Simulation summary

- La3Pt4Si4 [Immm]: r²SCAN shear modulus 44.3 GPa, Young's modulus 119 GPa, Poisson ratio 0.34, density 9.68 g/cm³, hydrostatic bulk modulus 123 GPa, universal anisotropy index 0.27
- rhombohedral Nb2Co3Ga2 [R3m, rhombohedral]: r²SCAN shear modulus 95.6 GPa, Young's modulus 245 GPa, Poisson ratio 0.28, density 8.53 g/cm³, hydrostatic bulk modulus 187 GPa, universal anisotropy index 0.06
- t-LiFeO2 [Pna21, orthorhombic]: r²SCAN+U shear modulus 40.7 GPa, Young's modulus 106 GPa, Poisson ratio 0.30, density 3.57 g/cm³, hydrostatic bulk modulus 87.2 GPa, universal anisotropy index 0.02 [lab value: LiFeO2 (cubic, Fm-3m): density = 4.368 g/cm³ (single crystal); LiFeO2 (disordered rock salt, Fm-3m): bulk modulus = 152.8 GPa (300 K, synchrotron powder XRD)]
- monoclinic TaNbAu [P21/m, monoclinic]: r²SCAN shear modulus 65.4 GPa, Young's modulus 176 GPa, Poisson ratio 0.35, density 14.8 g/cm³, hydrostatic bulk modulus 195 GPa, universal anisotropy index 0.51
- tetragonal Cr2Pd9In [P4/mmm, tetragonal]: r²SCAN shear modulus 54.1 GPa, Young's modulus 146 GPa, Poisson ratio 0.35, density 10.7 g/cm³, hydrostatic bulk modulus 166 GPa, universal anisotropy index 1.5
- rhombohedral NiFe(PO4)2 [R3, rhombohedral]: r²SCAN+U shear modulus 47.8 GPa, Young's modulus 124 GPa, Poisson ratio 0.30, density 3.56 g/cm³, hydrostatic bulk modulus 103 GPa, universal anisotropy index 0.12
- Cu7Ag [P4/mmm]: r²SCAN shear modulus 49.9 GPa, Young's modulus 135 GPa, Poisson ratio 0.35, density 9.41 g/cm³, hydrostatic bulk modulus 152 GPa, universal anisotropy index 1.8
- orthorhombic Mg3MnRh4 [Pmmm, orthorhombic]: r²SCAN shear modulus 71.8 GPa, Young's modulus 184 GPa, Poisson ratio 0.28, density 7.74 g/cm³, hydrostatic bulk modulus 139 GPa, universal anisotropy index 0.34
- tetragonal YCo2B2 [I4/mmm, tetragonal]: r²SCAN shear modulus 115 GPa, Young's modulus 276 GPa, Poisson ratio 0.20, density 6.45 g/cm³, hydrostatic bulk modulus 149 GPa, universal anisotropy index 0.37
- cubic CaMgAgAu [F-43m, cubic]: r²SCAN shear modulus 14.2 GPa, Young's modulus 39.4 GPa, Poisson ratio 0.39, density 7.28 g/cm³, hydrostatic bulk modulus 60.5 GPa, universal anisotropy index 0.02
- tetragonal Ti2Ru3Al [P4/mmm, tetragonal]: r²SCAN shear modulus 112 GPa, Young's modulus 289 GPa, Poisson ratio 0.29, density 8.40 g/cm³, hydrostatic bulk modulus 228 GPa, universal anisotropy index 0.31
- tetragonal Ag2ScInS4 [I-4, tetragonal]: r²SCAN shear modulus 11.7 GPa, Young's modulus 33.0 GPa, Poisson ratio 0.41, density 4.29 g/cm³, hydrostatic bulk modulus 59.1 GPa, universal anisotropy index 0.93
- tetragonal Sr2Pd4As3 [I-4m2, tetragonal]: r²SCAN shear modulus 32.6 GPa, Young's modulus 87.4 GPa, Poisson ratio 0.34, density 7.32 g/cm³, hydrostatic bulk modulus 92.1 GPa, universal anisotropy index 0.03
- Ti2CrNiRh2Al2 [P-4m2]: r²SCAN shear modulus 80.4 GPa, Young's modulus 209 GPa, Poisson ratio 0.30, density 7.09 g/cm³, hydrostatic bulk modulus 173 GPa, universal anisotropy index 1.2
- C4H10I3NOPb [P212121]: r²SCAN+rVV10 shear modulus 5.0 GPa, Young's modulus 13.3 GPa, Poisson ratio 0.32, density 3.87 g/cm³, hydrostatic bulk modulus 12.3 GPa, universal anisotropy index 2.6
- CuGa5Se8 [P-42m]: r²SCAN shear modulus 27.4 GPa, Young's modulus 68.4 GPa, Poisson ratio 0.25, density 5.18 g/cm³, hydrostatic bulk modulus 45.4 GPa, universal anisotropy index 0.88